| Crystal | Symmetry | Case | Functional | V/N [Å^3/atom] | expt. |
|---|---|---|---|---|---|
| HfZrO$_4$ | P$\bar{4}$m2, tetragonal | +2.4% (001) biaxial strain | PET-OMat-S (machine-learned potential) | 11.8 | - |
| Y6NbO12 | R-3 | - | MACE-MPA-0 (machine-learned potential) | 14.0 | - |
| Ti$_2$CoAl$_4$ | Cm, monoclinic | - | HSE12s | 14.8 | - |
| ZrTiV$_3$Co | R3m, rhombohedral | - | PBEsol | 14.5 | - |
| PbHg$_3$S$_2$Se$_2$ | Fmm2, orthorhombic | - | PBEsol | 29.1 | - |
| Li$_2$SOH$_2$ | Pm, monoclinic | - | r2SCAN | 11.7 | - |
| Hf$_2$SiGeO$_8$ | I$\bar{4}$m2, tetragonal | - | HSE06 | 11.1 | - |
| Y3ZnGa2 | I4/mmm | I4/mmm order with 56% unlike pairs | PET-MAD-S 1.6 (machine-learned potential) | 22.7 | - |
| Pb$_5$CdSn$_2$S$_8$ | Cm, monoclinic | - | PBEsol | 24.4 | - |
| Cd$_5$OSe$_4$ | I$\bar{4}$m2, tetragonal | - | r2SCAN | 25.7 | - |
| SiF$_4$ | C2/c, monoclinic | - | PET-MAD-S 1.6+D3(BJ) (machine-learned potential) | 14.2 | SiF4 (I-43m): volume 15.83 Å³/atom (diffraction) |
| CaCrF$_6$ | Fm$\bar{3}$m, cubic | - | r2SCAN | 16.9 | CaCrF6 (R-3): volume 14.54 Å³/atom (diffraction) |